Calculated properties

KAuSe2 (P4/mbm) by r²SCAN+rVV10 (remark: without LO-TO splitting) -> highest optical phonon frequency at Γ 227 cm⁻¹; vs measured: highest zone-centre phonon 231 cm⁻¹ (far-infrared absorption)
MgZn2P2 (P-3m1) by r²SCAN (remark: without LO-TO splitting) -> highest optical phonon frequency at Γ 302 cm⁻¹
CsCu3S2 (P-3m1) by r²SCAN+rVV10 (remark: without LO-TO splitting) -> highest optical phonon frequency at Γ 436 cm⁻¹
K2Li2Te4Zr (C2/m) by r²SCAN (remark: without LO-TO splitting) -> highest optical phonon frequency at Γ 365 cm⁻¹
Rb2GeBr4 (I4/mmm) by r²SCAN+rVV10 (remark: without LO-TO splitting) -> highest optical phonon frequency at Γ 130 cm⁻¹
BrGeI (Pnma) by r²SCAN+rVV10 (remark: without LO-TO splitting) -> highest optical phonon frequency at Γ 221 cm⁻¹
ClO4Ta (Pc) by r²SCAN+rVV10 (remark: without LO-TO splitting) -> highest optical phonon frequency at Γ 988 cm⁻¹
KTlO (C2/m) by r²SCAN+rVV10 (remark: without LO-TO splitting) -> highest optical phonon frequency at Γ 376 cm⁻¹
Cs2Hf2KS10Sc3 (Cm) by r²SCAN+rVV10 (remark: without LO-TO splitting) -> highest optical phonon frequency at Γ 369 cm⁻¹
Cl4I2Pb3 (P-3m1) by r²SCAN+rVV10 (remark: without LO-TO splitting) -> highest optical phonon frequency at Γ 183 cm⁻¹
K2MgO4Ti (P2/m) by HSE06 (remark: without LO-TO splitting) -> highest optical phonon frequency at Γ 631 cm⁻¹
BiGaSe3 (C2/m) by r²SCAN+rVV10 (remark: without LO-TO splitting) -> highest optical phonon frequency at Γ 264 cm⁻¹